Simulation summary

## CuBr–CuI mixed crystal with 30% CuI and Li impurities at a density of 10^16 cm⁻³ (growth conditions: 100 °C, anion share 0.7)
HSE (33% exact exchange) defect energies in mass action results
remark: an upper limit
log10 of the compensating charge per cm³: 12

## Si face of 3C-SiC(111) with 2/3 ML of F and 1/3 ML of Br
DFT (PBEsol) results
remark: counted from the hydrogen-terminated face
added surface stress: -0.937 N/m

## InPd2Ac [Pnma, #62], (101) facet
DFT (r2SCAN) results
work function: 2.83 eV

## GdLi3Sb2 [P-3m1, #164]
DFT (r2SCAN) results
density: 5.39 g/cm³
energy above competing phases: -18 meV/atom
cohesive energy: 3.27 eV/atom

## Mg2CaF6 [Pbcn, #60]
DFT (r2SCAN) results
volume: 11.7 Å³ per atom

## C15 W2Hf [Fd-3m, #227]
DFT (r2SCAN) results
volume: 18.2 Å³ per atom
experiment: volume = 18.16 Å³/atom (diffraction)

## WSe2 (dopant: Ta, doping density: 10^18/cm³, growth: 1100 °C at anion share 0.1)
VASP (PBEsol with hybrid band edges) results
remark: in holes, at the solubility limit
log10 of the doping limit per cm³: 20.84

## Rh3Ca4H12 [Im-3m, #229], (100) facet
r2SCAN+rVV10 results
work function: 1.85 eV

## Ti2Ge2SbSe [P4/nmm, #129]
DFT (r2SCAN) results
magnetic moment: 0.00 μB per atom

## Th3O4NF [Imm2, #44], (100) facet
HSE06, with the vacuum from r2SCAN results
ionisation energy by HSE06: 4.57 eV
electron affinity by HSE06: -0.20 eV

## Ba2IrI2 [R-3m]
vdW-DF3-opt2 results
density: 5.73 g/cm³
states at Fermi level: 1.243 per eV per atom

## CuMg2Sr2P3 [P63/mmc, #194]
r2SCAN+rVV10 results
calculated band gap: 0.78 eV